DFT results

Compound  Symmetry  Case  measured  Method  Remark  Result
hexagonal Cu5Ta  P-62m  -  -  ADP (force field)  doubtful: it relaxed to a cell whose proportions differ from the given one's by over 8%  volume 14 Å³/atom
orthorhombic B8P6SbAs  Amm2  uniaxial strain ε = -3.6% along [001]  -  TM  -  hole mass (harmonic mean over directions) 0.390 m_e
triclinic Al2MoNbTi  P-1  +2% [001] uniaxial strain, lateral dimensions fixed  -  DFT (PBEsol)  -  density of states within about 0.2 eV of the Fermi level 0.779 states/eV per atom; energy relative to the unstrained cell 4.241 meV/atom; uniaxial stress, positive in tension 4.521 GPa
orthorhombic SnAg2MgTe4  Ama2  -  -  PBE0-1/3  doubtful: it includes the strain energy of another functional's geometry  energy relative to the I-4 order 9.255 meV/atom
orthorhombic Al2Ta  Fddd  -  -  EAM (force field)  -  energy relative to the P6422 structure -18.00 meV/atom
hexagonal AlScHf  P63/mmc  -  -  DFT (r2SCAN)  -  formation energy -0.3 eV/atom
TaW4Cr4  I4/mmm  at 9 GPa  -  hybrid DFT (HSE06)  -  density of states within about 0.2 eV of the Fermi level 0.379 states/eV per atom
trigonal Pr2O2Te  P-3m1  -  -  MACE-MPA-0 (machine-learned potential)  -  shear modulus (Hill average) 38.64 GPa; Young's modulus (Hill average) 99.34 GPa; elastic constant C11 120.8 GPa; elastic constant C12 57.22 GPa; elastic constant C13 49.94 GPa; elastic constant C33 139.4 GPa
Ti5Co4Al  P4/mmm  -  -  EAM (force field)  doubtful: it relaxed to a cell whose proportions differ from the given one's by over 8%  shear modulus (Hill average) 38.86 GPa; Young's modulus (Hill average) 105.1 GPa; elastic constant C11 165.0 GPa; elastic constant C12 75.40 GPa; elastic constant C13 113.3 GPa; elastic constant C33 136.6 GPa
Sb2CuCS2  P3m1  -  -  DFT (PBEsol)  -  density of states within about 0.2 eV of the Fermi level 0.415 states/eV per atom
triclinic Zn2AgMgSe4  P1  -  -  DFT (PBEsol)  -  volume 24 Å³/atom
C5H3At2N  Fmm2  -  -  optB88-vdW  -  electron effective mass 0.86 m_e
tetragonal NiZrGe2  P4/nmm  -  -  PET-OMat-S (machine-learned potential)  -  lowest optical phonon at the zone centre (negative if imaginary) 90.94 cm⁻¹
tetragonal CoTi  P4/mmm  lattice fixed to that of TiIr  -  DFT (LDA)  -  magnetic moment 0.0 μB/atom
InCrO2  C2/m  -0.75% biaxial strain in the (010) plane  -  PBEsol+DMFT  -  largest lasting moment of a d shell in the paramagnet 2.919 μB; largest instantaneous moment of a d shell 3.062 μB
cubic PdFeNb6  Pm-3  -  -  BEEF-vdW  -  density of states within about 0.2 eV of the Fermi level 0.865 states/eV per atom; shear modulus (Hill average) 77.40 GPa; Young's modulus (Hill average) 204.2 GPa; elastic constant C11 357.9 GPa; elastic constant C12 103.0 GPa; elastic constant C44 54.77 GPa
orthorhombic Cu2V  Immm  -  -  DFT (r2SCAN)  -  density of states within about 0.2 eV of the Fermi level 0.616 states/eV per atom; mean Fermi velocity 2.928 10⁵ m/s; shear modulus (Hill average) 51.50 GPa; Young's modulus (Hill average) 141.3 GPa; Poisson's ratio (Hill average) 0.372; longitudinal speed of sound in a polycrystal 5.535 km/s
tetragonal GeSiO4  P-421m  -  -  HSE06@PBE  -  theoretical band gap 5.0 eV
La2BiAs  P4/mmm  -  -  MACE-MPA-0 (machine-learned potential)  without LO-TO splitting  highest zone-center phonon 137 cm-1
monoclinic LaSr5N4  C2/m  biaxially strained by +1% in the (100) plane, cell otherwise fixed  -  vdW-DF-cx  doubtful: the average over energy may be far from the value at the Fermi level itself, and can even change the other way  density of states within about 0.2 eV of the Fermi level 0.288 states/eV per atom
orthorhombic Zn2Co3B2  Cmmm  -  -  hybrid DFT (HSE06)  doubtful: the cell isn't fully relaxed  theoretical band gap 0.0 eV
orthorhombic InLuSr2Te4  Imma  C2/m atomic arrangement with 62% mixed pairs  -  PET-OMat-S (machine-learned potential)  -  transverse speed of sound in a polycrystal 1.742 km/s; elastic Debye temperature 176.9 K
tetragonal BaSrSb  I4/mmm  lattice fixed to that of SrCaSb  -  mBEEF  -  density of states within about 0.2 eV of the Fermi level 0.343 states/eV per atom
hcp Cr  P63/mmc  -  Cr (Im-3m): volume = 11.99 Å³/atom (diffraction)  MACE-MPA-0 (machine-learned potential)  -  volume 12 Å³/atom
orthorhombic NiCo6Ti5  Immm  +1.5% shear deformation between [010] and [100]  -  MACE-MPA-0 (machine-learned potential)  -  energy relative to the unstrained cell 0.668 meV/atom; shear stress 1.124 GPa
rhombohedral Bi2Sr3  R-3  -  -  DFT (PBEsol)  -  shear modulus (Hill average) 17.14 GPa; Young's modulus (Hill average) 42.91 GPa; elastic constant C11 56.91 GPa; elastic constant C12 22.44 GPa; elastic constant C13 14.86 GPa; elastic constant C33 44.47 GPa
Nb7Pt  R-3m  -  -  HSEsol  -  theoretical band gap 0.0 eV
rhombohedral SrB2PtO6  R-3  biaxially strained by -3.6% in the (0001) plane  -  DFT (r2SCAN)  -  theoretical smallest direct gap 3.027 eV
Sn3GeTe4  P2/c  -  -  DFT (r2SCAN)  -  volume 31 Å³/atom
trigonal VTaHf2S8  P3m1  -  -  rVV10  -  volume 21 Å³/atom
orthorhombic Ga4Ti3  Immm  -  -  DFT (r2SCAN)  -  lattice constant a 3.071 Å; lattice constant b 4.072 Å; lattice constant c 17.61 Å; density 6.370 g/cm³; mean distance to the nearest neighbour 2.557 Å; shortest distance from Ga to its first shell of neighbours 2.407 Å
triclinic C12H10Cl2HgN2O4  P-1  at 0.5 gigapascals  C12H10Cl2HgN2O4 (P-1): a = 3.83, b = 6.563, c = 14.583 Å (single crystal, 298 K, single-crystal X-ray diffraction, on the paper's own axes)  r²SCAN+D3(BJ)  -  lattice constant a 3.714 Å; lattice constant b 6.397 Å; lattice constant c 14.29 Å; density 2.600 g/cm³; mean distance to the nearest neighbour 1.268 Å; shortest distance from N to its first shell of neighbours 1.328 Å